DFT results

When orthorhombic Ho2Co3C6 (space group Cmmm) is calculated with DFT-PBE, the average volume per atom is 9.2 A^3/atom.

In experiments on unstrained V3Ge (Pm-3n), the volume is 13.55 Å³/atom (diffraction). When A15 V3Ge (space group Pm-3n) (-3% biaxial strain in the (001) plane) is calculated with DFT (LDA), the average volume per atom is 12.3 A^3/atom.

When rhombohedral TaWCo3Cu (space group R3m) (-0.5% biaxial strain in the (0001) plane) is calculated with DFT (LDA), the average volume per atom is 11.8 A^3/atom.

When Ti7C3N4 (space group R3m) (+1.5% biaxial strain in the (11-20) plane) is calculated with DFT-r2SCAN, the average volume per atom is 10.0 A^3/atom.

When rhombohedral MnCu (space group R-3m) is calculated with DFT-PBEsol (remark: doubtful), the average volume per atom is 10.9 A^3/atom.

When HgAl2Te4 (space group I-4) (at 4 GPa) is calculated with DFT-PBEsol, the average volume per atom is 28.6 A^3/atom.

We ran DFT-r2SCAN on monoclinic Ti2V2Si3Pd (space group Pm) (+1% uniaxial strain along [001]) and found that its average volume per atom is 14.6 A^3/atom.

We ran DFT-PBEsol on tetragonal Ca2HgH6 (space group I4/mmm) and found that its average volume per atom is 11.0 A^3/atom.